Within PBE0, trigonal ordered MoS<sub>0.5</sub>Se<sub>1.5</sub> (P3m1, #156) is found to have a computed largest spacing between adjacent energy levels near the Fermi level of 1.905 eV and a computed electronic gap between occupied and empty levels of 1.905 eV. A neutral Al vacancy (site 5 of 5) in trigonal Al<sub>5</sub>GaP<sub>6</sub> (P3m1, #156) (36-atom cell) was studied in HSE03 (remark: doubtful: the moment doesn't fit the electron count, so bands are partly filled on this k-mesh), where its computed largest spacing between adjacent energy levels near the Fermi level equals 1.387 eV, its computed electronic gap between occupied and empty levels equals 0.000 eV, its total magnetic moment per cell equals 1.999 μ_B and its largest local magnetic moment (spin contribution) equals 0.292 μ_B. Within PBE0@PBE, a neutral Sn interstitial in MgSnO2 (Pm) (24-atom cell) is found to have a computed largest spacing between adjacent energy levels near the Fermi level of 1.612 eV and a computed electronic gap between occupied and empty levels of 1.612 eV. rhombohedral GeN<sub>4</sub>Si<sub>2</sub> (R3m, #160) was studied in DFT (PBEsol), where its computed largest spacing between adjacent energy levels near the Fermi level equals 2.525 eV and its computed electronic gap between occupied and empty levels equals 2.525 eV. orthorhombic ordered MoS<sub>1.5</sub>Se<sub>0.5</sub> (Pmn2<sub>1</sub>, #31) was studied in PBE+D3(BJ), where its computed largest spacing between adjacent energy levels near the Fermi level equals 0.746 eV and its computed electronic gap between occupied and empty levels equals 0.746 eV. Experimentally, MoS1.5Se0.5 (alloy, P63/mmc) has an optical gap of 1.79 eV (1 layer, photoluminescence). orthorhombic Ba<sub>2</sub>O<sub>6</sub>SnTi (Amm2, #38) was studied in PBE0, where its computed largest spacing between adjacent energy levels near the Fermi level equals 4.654 eV and its computed electronic gap between occupied and empty levels equals 4.654 eV. A neutral Se antisite on the Te site in trigonal Cd<sub>3</sub>Mg<sub>3</sub>S<sub>3</sub>SeTe<sub>2</sub> (P31m, #157) (36-atom cell) was studied in HSE06@PBE, where its computed largest spacing between adjacent energy levels near the Fermi level equals 1.878 eV and its computed electronic gap between occupied and empty levels equals 1.878 eV. Within rVV10, In2ScGaO6 (R3) is found to have a computed largest spacing between adjacent energy levels near the Fermi level of 2.398 eV and a computed electronic gap between occupied and empty levels of 2.398 eV.